Computed values

DFT-HSE06 gives the (101) V5Cr4Ni surface (P4/mmm) (11.3 Å film) a N(E) within ~0.2 eV of EF of 0.632 states/eV per atom.
DFT-PBEsol gives a neutral Mn antisite on the Na site (site 3 of 3) in Na2MnSiSe4 (P-4) (32-atom cell) (remark: doubtful: the moment doesn't fit the electron count, so bands are partly filled on this k-mesh) a net spin magnetisation per cell of 4.221 Bohr magnetons and a maximum spin magnetic moment on a single atom of 4.149 Bohr magnetons.
DFT-r2SCAN predicts that the (0001) surface of Rh2Al3 (P-3m1) (10.2 Å film) has a surface energy per unit area of 1.63 J/m^2.
DFT-r2SCAN predicts that BaSn2Te3 (Pmc21) has a formation energy from the elements of -0.83 eV/atom.
HSE12s gives Mg19CdAu12 (P312) (remark: doubtful) a N(E) within ~0.4 eV of EF of 0.292 states/eV per atom.
DFT-HSE06 predicts that the (11-20) InAl3PAs3 surface (R3m) (10.1 Å film) has a surface energy per unit area of 0.77 J/m^2.
DFT-r2SCAN gives RhPdAs (P-62m) a volume per atom of 14.9 A^3/atom.
GW (G0W0@r2SCAN) predicts that Mg3VO4 (P2/c) has a calculated widest gap in the density of states around EF of 3.201 eV and a calculated occupied-unoccupied gap of 3.201 eV.
sX-LDA predicts that Sr3PbZr4Se12 (Pm) (remark: doubtful: it includes the strain energy of another functional's geometry) has a mixing energy relative to SrZrSe3 and PbZrSe3 in the Pnma structure of 5.690 meV/atom.
optB88-vdW gives a neutral Se-on-Te antisite in Cu3NbSe3Te (R3m) (32-atom cell, from the pure elements) (remark: doubtful: it includes the strain energy of another functional's geometry) an E_form of -0.45 eV.
DFT-PBEsol gives a neutral Ru vacancy defect in TiTaRuAl5 (P4/mmm) (32-atom cell) a N(E) within ~0.4 eV of EF of 0.605 states/eV per atom.
SCAN gives antiperovskite Cu4N (Pm-3m) a N(E) within ~0.4 eV of EF of 0.330 states/eV per atom.
MS-B86bl predicts that the (11-20) SrNi2Ge surface (R-3m) (8.2 Å film) has a N(E) within ~0.2 eV of EF of 0.769 states/eV per atom.
HSE06+D3(BJ) gives a neutral H interstitial in CuZrBr6 (C2) (32-atom cell) a calculated widest gap in the density of states around EF of 1.619 eV, a net spin magnetisation per cell of 3 Bohr magnetons and a maximum spin magnetic moment on a single atom of 0.547 Bohr magnetons.
PBEsol+D3(BJ) gives a Sn-on-Ga substitution (site 1 of 2) in Ga2AlN3 (P31m) (1 in 12) (remark: doubtful: it includes the strain energy of another functional's geometry) a substitutional energy of 2.83 eV.
HSEsol gives NaAgC2 (P4/mmm) a calculated E_gap of 1.83 eV.
MACE-MPA-0 (machine-learned potential) predicts that NiAg2Ir4 (Cm) has a formation energy from the elements of 0.39 eV/atom.
PBEsol+SOC gives a (010) film of Y2CuTe (about 11 Å thick (on the ordered crystal's own axes), with S for the outermost Te) an electron work function of 3.01 eV.
DFT-HSE06 predicts that the (110) Hf2CrRh surface (P4/mmm) (9.0 Å film) has a net magnetic moment μ of 0.63 μB/atom.
DFT (LDA) gives a neutral B antisite on the Ga site in GaAlBP3 (P3m1) (54-atom cell) a calculated widest gap in the density of states around EF of 0.834 eV and a calculated occupied-unoccupied gap of 0.834 eV.
DFT-PBEsol gives Ca2Bi2SbPO8 (Cm) a formation energy from the elements of -1.81 eV/atom.
Stillinger-Weber (force field) gives CdZn4S3Se2 (I-4m2) a Voigt–Reuss–Hill shear modulus of 27.93 GPa, a polycrystalline Young's modulus (Hill) of 74.50 GPa, a C11 of 120.5 GPa, a C12 of 47.79 GPa, a C13 of 57.95 GPa and a C33 of 104.6 GPa.
HISS+SOC predicts that the (010) GaAl2P3 surface (Cmc21) (10.0 Å film) has an ionization potential (IP) of 6.30 eV.
SCAN+rVV10 predicts that the (001) YIrGa surface (Pnma) (7.7 Å film) (remark: doubtful: it includes the strain energy of another functional's geometry) has a surface energy per unit area of 1.83 J/m^2.
PET-OMat-S (machine-learned potential) gives Y4SiPTe2 (P2/m) a bulk elastic modulus of 65 GPa.
DFT-r2SCAN gives a neutral Cu vacancy in BaCu2Al3 (Cmcm) (24-atom cell, from the pure elements) an E_form of 1.59 eV.
DFT-PBEsol predicts that the (11-20) Sr2AsI surface (R-3m) (13.7 Å film) has a calculated min. direct gap of 1.152 eV.
DFT-r2SCAN gives Mg2C3 (C2/m) a lattice parameter a of 4.773 Å, a b-axis length of 4.678 Å and a lattice parameter c of 5.011 Å. As measured, it has a = 4.831, b = 4.7 Å (synchrotron powder X-ray diffraction, on the paper's own axes).
vdW-DF-C09 predicts that the (100) LaPd2Sn2 surface (C2/m) (8.4 Å film) has a calculated E_gap of 0.00 eV.
DFT-PBEsol gives a Pt-on-Co substitution in Zr2Co3Al (P63/mmc) (5.56% Pt) (remark: doubtful: the average over energy may be far from the value at the Fermi level itself, and can even change the other way) a N(E) within ~0.4 eV of EF of 0.962 states/eV per atom.
PET-MAD-S 1.6 (machine-learned potential) gives Pb substituting for Sb in ZrRuSb (F-43m) (1 in 8) a substitutional energy of 1.57 eV.
DFT-HSE06 gives an In-on-Si substitution in tetragonal SiS2 (I-42d) (1 in 16) a substitutional energy of 2.26 eV.